{"compound": "arsenopyrite-type RuSbS", "method": "G0W0@r²SCAN", "G₀W₀ onset energy for fast impact ionization by hot electrons [eV]": 3.26, "calculated G0W0 band gap used for the impact ionization rates [eV]": 1.35, "G0W0 onset energy for rapid impact ionization by hot holes [eV]": 2.9, "electron lifetime τ(E_c + 15 eV) from G_0W_0 [fs]": 0.59}
{"compound": "tetragonal TaSiAs", "space_group": "P4/nmm, no. 129", "method": "Eliashberg theory (on r²SCAN's linear response, with PBEsol's spin-orbit correction)", "γ (r2SCAN, with SOC correction if any) [mJ/(mol K²)]": 2.24, "T_c (anisotropic Eliashberg, r2SCAN, any SOC correction included) [K]": 0.0, "λ_ep": 0.28, "T_c (iso. Eliashberg, r2SCAN, incl. any SOC correction) [K]": 0.0, "product λ⟨ω²⟩ of EPC constant and mean square phonon frequency in r2SCAN, with any SOC correction [meV²]": 179, "ω_log (r2SCAN, with any SOC correction) [meV]": 19.6}
{"compound": "Sc5SbSe4", "space_group": "Immm", "system": "(105) surface", "method": "r²SCAN", "WF [eV]": 3.3}
{"compound": "rhombohedral Fe2Co2Al", "space_group": "R-3m, no. 166", "method": "r²SCAN", "total magnetic moment per atom [μ_B/atom]": 1.7}
{"compound": "trigonal MgZn4O5", "space_group": "P3m1, no. 156", "system": "wavelength: 443, thickness: 2000, diameter: 50, bias: 3, gap: HSE06, bands: semilocal", "method": "AMSET (on r²SCAN's bands)", "μ_e in the photodiode [cm² V⁻¹ s⁻¹]": 181.3, "mobility μ_p of holes in the photodiode material [cm² V⁻¹ s⁻¹]": 12.4}
{"compound": "tetragonal Ag2CuAsS4", "space_group": "I-4, no. 82", "method": "HSE", "calculated smallest direct gap [eV]": 1.35}
{"compound": "tetragonal HoFe2B2", "space_group": "I4/mmm, no. 139", "method": "r²SCAN", "D_calc [g/cm³]": 8.57, "energy above the convex hull of competing phases [meV atom⁻¹]": 48, "DOS at the Fermi level [per eV per atom]": 0.29}
{"compound": "orthorhombic Hf5ZnSnSb2", "space_group": "Cmcm, no. 63", "method": "r²SCAN", "G-modulus [GPa]": 76, "Young modulus [GPa]": 191}
{"compound": "monoclinic PrSeBr", "space_group": "P21/c, no. 14", "system": "wavelength: 200, thickness: 2000, diameter: 50, bias: 3, gap: HSE06, bands: semilocal", "method": "AMSET (on r²SCAN's bands)", "μ_e in the photodiode [cm² V⁻¹ s⁻¹]": 12.4, "mobility μ_p of holes in the photodiode material [cm² V⁻¹ s⁻¹]": 6.6}
{"compound": "anhydrite (CaSO4)", "method": "DD-r²SCANH", "calculated band gap [eV]": 10.6}
{"compound": "wollastonite (CaSiO3)", "space_group": "P-1, no. 2", "method": "r²SCAN", "lattice thermal conductivity along the most conductive direction at 300 K (r2SCAN) [W/m·K]": 5.74}
{"compound": "RaV13O18", "space_group": "P1", "method": "Meep, on r²SCAN+U with the gap of HSE06", "WGP extinction ratio at 193 nm [dB]": 11.2, "wire-grid polarizer transmittance at 193 nm [%]": 52}
{"compound": "monoclinic RbBiO2", "space_group": "C2/c, no. 15", "method": "r²SCAN+rVV10", "D_calc [g/cm³]": 6.62, "energy above the convex hull of competing phases [meV atom⁻¹]": -26, "cohesive energy [eV/atom]": 3.78}
{"compound": "laitakarite (Bi4Se3)", "method": "r²SCAN+rVV10", "E_form [eV/atom]": -0.3}
{"compound": "CuMnO2", "space_group": "C2/m", "expt.": "highest zone-centre phonon = 688.7 cm⁻¹ (powder, Raman scattering)", "method": "HSE", "frequency of the highest optical mode at Γ calculated with the HSE06 hybrid functional, neglecting LO–TO splitting [cm-1]": 711, "HSE06 differential Raman cross section per unit volume of the most intense peak above 50 cm⁻¹ [10⁻⁹ per cm and steradian]": 899.0, "HSE06 differential Raman cross section per unit volume summed over all non-LO lines above 50 cm⁻¹ [10⁻⁹ per cm and steradian]": 1366.9, "strongest-peak-to-total Raman area ratio A_peak/A_total (HSE06) [%]": 66, "dominant Raman peak frequency from the HSE06 hybrid functional [cm-1]": 711}
{"compound": "tetragonal Ti2MoAu", "space_group": "P4/mmm, no. 123", "method": "r²SCAN", "total magnetic moment per atom [μ_B/atom]": 0.0}